Simulation summary

PBEsol run on Bi2Sn2Li3 (space group C2/m, monoclinic) finished: mean distance from the Sn site to its 5 nearest neighbours = 2.926 Å
PBE run on GeSi4C4Sn (space group Imm2, orthorhombic) finished: longest distance from Si to its first shell of neighbours = 1.961 Å
MACE-MPA-0 (machine-learned potential) run on spinel Rh2MnO4 finished: volume = 11.9 Å³ per atom
MACE-MPA-0 (machine-learned potential) run on AgCu2Au (space group P3m1) (remark: without LO-TO splitting) finished: highest zone-center phonon = 213 cm⁻¹
SevenNet-l3i5 (machine-learned potential) run on MnLi2O2 (space group P-3m1, trigonal), +1% uniaxial strain along [0001] finished: lowest optical phonon at the zone centre (negative if imaginary) = 190.6 cm⁻¹
PBE run on Pt4GeSi (space group P-6m2) finished: formation energy = -0.32 eV per atom
MACE-MPA-0 (machine-learned potential) run on Nd2O2S (space group P-3m1, trigonal) finished: volume = 18.7 Å³ per atom; vs measured: volume = 18.31 Å³/atom (diffraction)
r2SCAN+SOC run on Cu4ScY3 (space group Im-3m, cubic) (remark: doubtful: it includes the strain energy of another functional's geometry) finished: formation energy = -0.23 eV per atom